Calculated properties

r2SCAN gives Hf₃Si₂ (P4/mbm, #127) a calculated Eg of 0.00 eV.
r2SCAN gives AlBAs₂ (P-6m2, #187) (remark: doubtful: it includes the strain energy of another functional's geometry) an E_form of 0.52 eV per atom.
r2SCAN gives Fe3In2 (R-3m) an average DOS within approximately ±0.2 eV of the Fermi level of 0.781 states/eV per atom, a spin polarization around the Fermi energy of -55.91 % and a maximum site-projected spin moment of 2.499 μB.
PET-OMat-S (machine-learned potential) predicts that Nb₃W₃Co₆Pt (Cm, #8) has a bulk modulus K of 225 GPa.
PBEsol predicts that ScGaO₃ (Pm-3m, #221) has a ρ of 5.154 g/cm3, a mean nearest-neighbour (NN) spacing of 2.026 Å, a lattice parameter a of 3.742 Å and a mean bond length between the Sc site and its 12 nearest neighbours of 2.646 Å.
r2SCAN predicts that an isolated sheet of ordered AlSe₀.₅S₀.₅ has a calculated Eg of 2.33 eV.
PBEsol gives ordered CdS₀.₈₇₅Se₀.₁₂₅ (P3m1, #156) a harmonic average of the effective mass of holes over crystal directions of 0.362 m₀.
SevenNet-0 (machine-learned potential) gives Si2N2O (Cmc21) (+1% uniaxial strain along [010]) a strain energy per atom of 0.829 meV atom⁻¹ and a uniaxial stress (+ tensile, − compressive) of 2.190 GPa.
r²SCAN+rVV10 predicts that NiVSbO₆ (Cc, #9) (remark: not the ground state) has a net magnetic moment μ of 0.22 μ_B/atom.
r2SCAN predicts that Ge₃HfTi₂O₉ (P4mm, #99) has a conduction-band effective mass of 0.42 m₀.
CHGNet 0.3.0 (machine-learned potential) gives Ge3Si3N8 (Pm) a cell volume per atom of 11.7 Å3/atom.
PBEsol gives ordered Hg₀.₅Zn₀.₅Te (R3m, #160) a lattice parameter a of 4.447 Å, a lattice constant c of 21.85 Å, a ρ of 6.938 g/cm3, a mean nearest-neighbour (NN) spacing of 2.680 Å, a shortest Hg–neighbor distance in the first coordination shell of 2.785 Å and a longest Hg–X distance (X = first-shell neighbor) of 2.797 Å.
SevenNet-0 (machine-learned potential) gives hcp Ru (at a pressure of 7.5 GPa) a cell volume per atom of 13.6 Å3/atom. In the lab, Ru (P63/mmc) at ambient pressure shows a volume of 13.57 Å³/atom (diffraction).
SevenNet-l3i5+D3(BJ) (machine-learned potential) gives CaZrO₃ (P3m1, #156) (-1% (0001) biaxial strain) a strain energy per atom of 2.436 meV atom⁻¹ and a half-trace of the in-plane stress tensor (compression negative) of -3.121 GPa.
r2SCAN predicts that Mo₃InTe₃ (P6₃/m, #176) has a calculated Eg of 0.00 eV. As measured, it has a band gap of 0 eV (a metal, no gap).
r2SCAN predicts that Ir₂NbMoO₈ (Pm, #6) (remark: doubtful: it includes the strain energy of another functional's geometry) has an E_form of -1.68 eV per atom.
B3LYP predicts that Li₂SO₄ (Fddd, #70) has a calculated smallest valence-to-conduction band gap at the same k-point of 8.513 eV.
SevenNet-l3i5+D3(BJ) (machine-learned potential) gives a sheet of VS2 (+1% biaxial strain in its plane) (remark: without LO-TO splitting) a maximum zone-center phonon frequency (no LO-TO splitting) of 466 cm^-1.
PBE gives Hf₄Al₂CN (P-3m1, #164) (-1.6% (0001) biaxial strain) a lattice parameter a of 3.190 Å, a lattice constant c of 14.49 Å, a ρ of 10.33 g/cm3, a mean nearest-neighbour (NN) spacing of 2.423 Å, a shortest Al–neighbor distance in the first coordination shell of 2.959 Å and a longest Al–X distance (X = first-shell neighbor) of 3.190 Å.
PBE predicts that Mg₂PBr (P3m1, #156) (-1.2% (0001) biaxial strain) has a calculated Eg of 1.75 eV.
PBEsol predicts that BiVO₄ (P4/nbm, #125) (uniaxial [100] strain of +0.8%) has a cell volume per atom of 12.5 Å3/atom. Experiment gives unstrained BiVO4 (Pbcn) a volume of 13.51 Å³/atom (diffraction).
PBEsol predicts that MnCo₃ (R-3m, #166) has a net magnetic moment μ of 1.97 μ_B/atom. As measured, Co0.75Mn0.25 (alloy, Fm-3m) has a saturation moment per atom of 0.5 μB (magnetisation).
PBE gives Ba₂PbHf₃O₉ (P4/mmm, #123) (+0.75% (110) biaxial strain) a cell volume per atom of 14.8 Å3/atom.
PBE predicts that In₄Se (P-42₁c, #114) (remark: doubtful: it includes the strain energy of another functional's geometry) has an E_form of -0.06 eV per atom.
r²SCAN+rVV10 predicts that Cu3Bi3Sn2 (P4mm) has an average DOS within approximately ±0.2 eV of the Fermi level of 0.457 states/eV per atom.
PBEsol predicts that Sc₃YIn₂B₃N₉ (P31m, #157) has an E_form of -0.81 eV per atom.
PBEsol predicts that Ga₄NPAs₂ (I-4, #82) (+1% (001) biaxial strain) has a harmonic average of the effective mass of holes over crystal directions of 0.109 m₀, a strain energy per atom of 1.569 meV atom⁻¹ and a half-trace of the in-plane stress tensor (compression negative) of 2.116 GPa.
r²SCAN+rVV10 predicts that GeSnS₃Se (P3m1, #156) has a cell volume per atom of 22.2 Å3/atom.
PBE+D3(BJ) gives GeSSe (P1, #1) (remark: doubtful: it includes the strain energy of another functional's geometry) a ΔE relative to the I212121 configuration of 0.886 meV atom⁻¹.
r2SCAN gives TiTa₃Mo₄ (Cmm2, #35) (+0.5% (010) biaxial strain) a lattice parameter a of 3.223 Å, a b of 4.611 Å, a lattice constant c of 17.96 Å, a ρ of 12.13 g/cm3, a mean nearest-neighbour (NN) spacing of 2.724 Å and a shortest Mo–neighbor distance in the first coordination shell of 2.686 Å.
r2SCAN gives MnSe (R-3m, #166) a calculated Eg of 1.51 eV. In experiments on MnSe (NaCl type, Fm-3m), the band gap is 2.5 eV.
PBEsol gives Nb₂O₅ (I4/mmm, #139) (at a pressure of 7.5 GPa) a lattice parameter a of 5.190 Å, a lattice constant c of 9.268 Å, a ρ of 3.536 g/cm3, a mean nearest-neighbour (NN) spacing of 1.873 Å and a mean bond length between the Nb site and its 5 nearest neighbours of 1.885 Å. When Nb2O5 (phase not stated) at ambient pressure is measured, the density is 4.5 g/cm³.